First-principles data

CuAl2-type AgIn₂ (+0.75% uniaxial strain along [001]) was studied in PBEsol, where its volume equals 21.7 Å³ per atom. Experimentally, unstrained AgIn2 (I4/mcm) has a volume of 22.17 Å³/atom (diffraction).

Within r²SCAN, Ba2NiAl (space group R3m) is found to have a volume of 37.1 Å³ per atom.

MnMoP₂ (space group P6₃/mmc) was studied in r²SCAN-L (remark: doubtful), where its volume equals 13.8 Å³ per atom.

ordered AlP₀.₅Sb₀.₅ (space group P1) was studied in SevenNet-0 (machine-learned potential), where its volume equals 24.8 Å³ per atom.

Within HSE06+D3, ScTaS4 (space group P2/m) (+0.8% biaxial strain in the (100) plane) is found to have a volume of 21.9 Å³ per atom.

Na₂ZnSiTe₄ (space group I4̄) was studied in PET-OMat-S (machine-learned potential), where its volume equals 34.1 Å³ per atom.

Within PBEsol, Ta₅Ru (space group C2/m) (-1% biaxial strain in the (001) plane) is found to have a volume of 16.6 Å³ per atom.

Within HSE06, half-Heusler TiNiGe (space group F-43m) (+1.6% uniaxial strain along [111]) is found to have a volume of 14.8 Å³ per atom.

gamma-N was studied in r²SCAN+D3(BJ) (remark: doubtful), where its volume equals 19.1 Å³ per atom.

Within r²SCAN, Mg₆Pd₈ZnCd (space group Cmmm) is found to have a volume of 15.6 Å³ per atom.

MgSiAsP (space group C2) (I212121 order) was studied in SevenNet-0 (machine-learned potential), where its volume equals 22.7 Å³ per atom.

Within SevenNet-l3i5 (machine-learned potential), UWB₄ (space group Cmmm) is found to have a volume of 10.5 Å³ per atom.

Within PBEsol, TiNbO₄ (space group I4̄m2) is found to have a volume of 12.1 Å³ per atom.

Within PBEsol, Ti₅WRu₄ (space group P4/mmm) is found to have a volume of 14.4 Å³ per atom.

V₃Te₂Se₄ (space group Cm) was studied in rev-vdW-DF2, where its volume equals 21.2 Å³ per atom.

Within r²SCAN+D3(BJ), C₂H₄N₂Se₂ (space group P2₁/c) (at 0.5 GPa) is found to have a volume of 12.9 Å³ per atom.

Y₂GeC (space group P6₃/mmc) was studied in r²SCAN+SOC, where its volume equals 20.9 Å³ per atom.

Within HSE06, ordered MgSe₀.₁₂₅Te₀.₈₇₅ (space group Pmm2) is found to have a volume of 32.7 Å³ per atom.

Within GAM, Au₃PS₄ (space group P4̄3m) is found to have a volume of 22.9 Å³ per atom.

Within r²SCAN, MoNi₄ (space group I4/m) (-1% biaxial strain in the (110) plane) is found to have a volume of 11.2 Å³ per atom. Measurements on unstrained MoNi4 (I4/m) find a volume of 11.66 Å³/atom (diffraction).

Within r²SCAN, Na₃AuTe₂ (space group I4₁32) is found to have a volume of 30.4 Å³ per atom.

HgCr₂O₄ (space group I4₁/amd) (-1% biaxial strain in the (100) plane) was studied in r²SCAN, where its volume equals 11.6 Å³ per atom. When unstrained HgCr2O4 (Fd-3m) is measured, the volume is 11.53 Å³/atom (293 K, diffraction).

Sn4SSeTe2 (space group C2/m) was studied in r²SCAN, where its volume equals 28.9 Å³ per atom.

Within r²SCAN, Rh2Mg3 (space group P-3m1) is found to have a volume of 17.7 Å³ per atom.

Within r²SCAN, MnNi₇ (space group Fm3̄m) (at 4 GPa) is found to have a volume of 10.6 Å³ per atom.

Si7C (space group Pm) was studied in MACE-MPA-0 (machine-learned potential), where its volume equals 17.7 Å³ per atom.

SnGe5S2Se4 (space group C2/m) was studied in r²SCAN, where its volume equals 23.2 Å³ per atom.

Within PBEsol, MgZn₂O₃ (space group P3m1) is found to have a volume of 11.8 Å³ per atom.

Within r²SCAN, GeSc₂S₂Te₂ (space group Imm2) (+1.5% uniaxial strain along [010]) is found to have a volume of 25.5 Å³ per atom.

Zr5SSe5Te4 (space group P3m1) was studied in rev-vdW-DF2, where its volume equals 26.7 Å³ per atom.

ZrCu₃S₄ (space group P4̄3m) (-0.5% biaxial strain in the (001) plane) was studied in PBEsol, where its volume equals 20.1 Å³ per atom.

Within r²SCAN+D3(BJ), ordered TiS₁.₅Te₀.₅ (space group P3m1) is found to have a volume of 21.0 Å³ per atom.